When CS2 (Cmce) is measured, the highest zone-centre phonon is 1530 cm⁻¹ (ATR infrared). According to MACE-MPA-0+D3(BJ) (machine-learned potential), CS2 (space group #62) (remark: doubtful: it relaxed to a cell whose proportions differ from the given one's by over 8%; without LO-TO splitting) has a top zone-centre optical mode of 1532 cm^-1.
At the PET-OMat-S (machine-learned potential) level, PdCoNi2B4 (space group Pm) (remark: without LO-TO splitting) shows a top zone-centre optical mode of 761 cm^-1.
According to r²SCAN+D3(BJ), C6H4Br2O2Se (space group #7) (1.5 GPa) (remark: without LO-TO splitting) has a top zone-centre optical mode of 3162 cm^-1.
At the SevenNet-l3i5 (machine-learned potential) level, Ba2AsBr (space group #166) (remark: without LO-TO splitting) shows a top zone-centre optical mode of 116 cm^-1.
In experiments on MgGeO3 (R-3), the highest zone-centre phonon is 719 cm⁻¹ (powder, 293 K, Raman spectroscopy). According to MACE-MPA-0+D3(BJ) (machine-learned potential), MgGeO3 (space group P21/m) (remark: without LO-TO splitting) has a top zone-centre optical mode of 813 cm^-1.
According to DFT-PBEsol, Ge2STe (space group R3m) (-1.5% biaxial strain in the (0001) plane) (remark: without LO-TO splitting) has a top zone-centre optical mode of 216 cm^-1.
According to DFT-PBEsol, Au4MnGa (space group #65) (remark: without LO-TO splitting) has a top zone-centre optical mode of 212 cm^-1.
According to DFT-PBEsol, Nb3W6Mo2 (space group #12) (remark: without LO-TO splitting) has a top zone-centre optical mode of 260 cm^-1.
According to DFT-PBEsol, MgAsF5 (space group #71) (remark: without LO-TO splitting) has a top zone-centre optical mode of 758 cm^-1.
At the DFT (LDA) level, Na2SnBr4 (space group #65) (remark: without LO-TO splitting) shows a top zone-centre optical mode of 194 cm^-1.
According to SevenNet-l3i5 (machine-learned potential), Cu3FePdNi3 (space group #99) (remark: without LO-TO splitting) has a top zone-centre optical mode of 312 cm^-1.
At the MACE-MPA-0 (machine-learned potential) level, MgCu2TiTe4 (space group I-4) (remark: without LO-TO splitting) shows a top zone-centre optical mode of 241 cm^-1.
According to DFT-r2SCAN, Pb3ZnSTe3 (space group #160) (remark: without LO-TO splitting) has a top zone-centre optical mode of 308 cm^-1.
According to PET-OMat-S (machine-learned potential), IrPd5Si3 (space group #119) (remark: without LO-TO splitting) has a top zone-centre optical mode of 371 cm^-1.
At the PET-OMAD-S (machine-learned potential) level, Rb2AgRhCl6 (space group Fm-3m) (remark: without LO-TO splitting) shows a top zone-centre optical mode of 313 cm^-1.
At the DFT-HSE06 level, Ti5W4Ir (space group #123) (remark: without LO-TO splitting) shows a top zone-centre optical mode of 338 cm^-1.
At the SevenNet-l3i5+D3(BJ) (machine-learned potential) level, CaCdAs (space group C2/m) (remark: without LO-TO splitting) shows a top zone-centre optical mode of 192 cm^-1.
At the PET-OMAD-S+D3(BJ) (machine-learned potential) level, Zn4SbP3Cl4 (space group #8) (remark: without LO-TO splitting) shows a top zone-centre optical mode of 469 cm^-1.
At the HISS level, CuAuInSn2 (space group #156) (remark: without LO-TO splitting) shows a top zone-centre optical mode of 190 cm^-1.
At the PET-OMat-S (machine-learned potential) level, Y5CoAg4 (space group P4/mmm) (remark: without LO-TO splitting) shows a top zone-centre optical mode of 176 cm^-1.
According to DFT-PBEsol, hexagonal TaB2 (uniaxially strained by +1.2% along [11-20]) (remark: without LO-TO splitting) has a top zone-centre optical mode of 808 cm^-1.
In experiments on unstrained Ba2YNbO6 (Fm-3m), the highest zone-centre phonon is 806 cm⁻¹ (powder, Raman). At the DFT-PBEsol level, double perovskite Ba2YNbO6 (+0.8% (001) biaxial strain) (remark: without LO-TO splitting) shows a top zone-centre optical mode of 794 cm^-1.
At the DFT-r2SCAN level, In2AsSb2P5 (space group #119) (remark: without LO-TO splitting) shows a top zone-centre optical mode of 316 cm^-1.
According to PET-OMat-S (machine-learned potential), Hf3RuCo2 (space group #164) (remark: without LO-TO splitting) has a top zone-centre optical mode of 173 cm^-1.